Computed values

| compound | space group | case | functional | remark | result | measured |
|---|---|---|---|---|---|---|
| Ba₂SrCa₇Mg₂ | #107 | - | r²SCAN | - | density of states within about 0.4 eV of the Fermi energy 1.111 states/eV per atom | - |
| 2H-MoTe2 | P63/mmc | - | rVV10 | without LO-TO splitting | highest phonon wavenumber at q = 0 (without LO–TO splitting) 273 cm-1 | highest zone-centre phonon 290 cm⁻¹ (micro-Raman) |
| Li₂LaAlO₄ | #121 | - | PBEsol+D3(BJ) | - | ⟨ε∞⟩ 3.813; static refractive index n(0) averaged over directions 1.953; refractive index difference ne − no 0.045 | - |
| NaGeO6I | P312 | -3% biaxial strain in the (0001) plane, other dimensions held | sX-LDA | - | theoretical smallest direct gap 6.183 eV; strain energy 30.26 meV/atom; average in-plane normal stress (+ tensile, − compressive) -14.16 GPa | - |
| ZrTa₅Pt₂ | #115 | keeping the TiTa₅Pt₂ lattice | PBEsol | - | density of states within about 0.2 eV of the Fermi energy 0.699 states/eV per atom | - |
| ordered Mg₀.₈Zn₀.₂Se | #160 | - | HSE06 | - | crystallographic density Dx 3.599 g cm⁻³; mean nearest-neighbour distance 2.542 Å; unit-cell edge length a 4.171 Å; lattice parameter c 51.21 Å; average nearest-neighbor distance at the 4-coordinate Se site 2.557 Å | - |
| Ta₄Cu₃ | #191 | - | PBEsol | - | density of states within about 0.4 eV of the Fermi energy 0.807 states/eV per atom; arithmetic mean of the Voigt and Reuss shear moduli 93.04 GPa; VRH Young's modulus 242.3 GPa; c11 337.7 GPa; c12 159.7 GPa; c13 109.1 GPa | - |
| AgCu2Al2 | Cm | - | PBEsol | - | formation energy per atom -0.13 eV atom⁻¹ | - |
| TaSbO5 | P4/nmm | - | HSE06 | - | volume per atom 14.0 Å^3/atom | - |
| Ba₂MnO₃ | #71 | - | LDA | doubtful: it includes the strain energy of another functional's geometry | formation energy per atom -2.64 eV atom⁻¹ | - |
| Ba₂Se₃ | #109 | - | HISS+SOC | - | theoretical band-gap energy 1.99 eV | - |
| SrIrZn₂ | #160 | biaxial ε∥ = -3%, (0001) plane | SG4 | - | frequency of the lowest Γ-point optical mode (negative values denote imaginary frequencies) 50.20 cm-1 | - |
| PbTl₂Se₂O₈ | #166 | - | r²SCAN | - | volume per atom 16.5 Å^3/atom | - |
| CsCl-type CoFe | - | - | HISS | - | theoretical band-gap energy 0.00 eV | CoFe (phase not stated): band gap 0 eV (metallic, no gap) |
| Ti₂HfSb | #123 | keeping the Ti₂NbSb lattice | r²SCAN | - | ρ0λ within the basal plane 13.64 10⁻¹⁶ Ω m²; ρλ along the c-axis 11.63 10⁻¹⁶ Ω m² | - |
| Al₂ZrN₂ | #166 | keeping the Sc₂ZrN₂ lattice | r2SCAN+rVV10 | - | density of states within about 0.2 eV of the Fermi energy 0.195 states/eV per atom | - |
| ZnMg₃S₃Se | #160 | keeping the CdMg₃S₃Se lattice | r²SCAN | - | mean nearest-neighbour distance 2.472 Å; average nearest-neighbor distance at the 4-coordinate Zn site 2.447 Å | - |
| GaBiO4 | Cmmm | - | mBJ | - | electron effective mass 0.19 m_0 | - |
| δ-hafnium nitride | - | ε_[111] = +0.8%, uniaxial | LDA | - | theoretical band-gap energy 0.00 eV | unstrained HfN (Fm-3m): band gap 0 eV (a metal, no gap) |
| CuPtF₆ | #148 | ε_[0001] = +2%, uniaxial | PBEsol | - | volume per atom 12.3 Å^3/atom | unstrained CuPtF6 (P-1): volume 12.28 Å³/atom (diffraction) |
| MgCdCu₄O₆ | #25 | - | HSE03 | doubtful: a missing or small moment may come from starting with too little spin, or none | density of states within about 0.4 eV of the Fermi energy 0.244 states/eV per atom | - |
| CsK₂InCl₆ | #148 | - | PBEsol | - | ⟨ε∞⟩ 2.567; static refractive index n(0) averaged over directions 1.602; refractive index difference ne − no 0.011 | - |
| gahnite (zinc aluminate) | - | (110)-plane biaxial strain: -3%, cell clamped out of plane | MS-PBEl | - | strain energy 28.16 meV/atom; average in-plane normal stress (+ tensile, − compressive) -15.71 GPa | - |
| LaInAl₂N₄ | #82 | - | r²SCAN | without LO-TO splitting | highest phonon wavenumber at q = 0 (without LO–TO splitting) 696 cm-1 | - |
| Ca₂InPN₄ | #31 | - | r²SCAN | - | electron effective mass 0.28 m_0 | - |
| CdScAu₂Si₂ | #187 | - | HSE06 | - | frequency of the lowest Γ-point optical mode (negative values denote imaginary frequencies) 78.47 cm-1 | - |
| Cu₃NbS₂Te₂ | #35 | - | PET-OMAD-S (machine-learned potential) | - | B0 40 GPa | - |
| Pb₂CuO₂F₂ | #139 | keeping the Ba₂CuO₂F₂ lattice | LDA | - | density of states within about 0.2 eV of the Fermi energy 0.140 states/eV per atom | - |
| BaYB₂O₆ | #148 | - | MACE-MPA-0 (machine-learned potential) | - | formation energy per atom -2.90 eV atom⁻¹ | - |
| Ge3C | Imm2 | - | PET-OMat-S (machine-learned potential) | - | θD from elastic constants 271.9 K | - |
| ruthenium sesquisilicide (Ru₂Si₃) | #139 | - | PBEsol | - | density of states within about 0.2 eV of the Fermi energy 0.767 states/eV per atom; spin polarization near the Fermi level -14.41 %; maximum local spin moment 0.286 Bohr magnetons | - |
| Mo₃PdSe₈ | #148 | - | WC | - | density of states within about 0.4 eV of the Fermi energy 0.588 states/eV per atom; spin polarization near the Fermi level -14.73 %; maximum local spin moment 1.063 Bohr magnetons | - |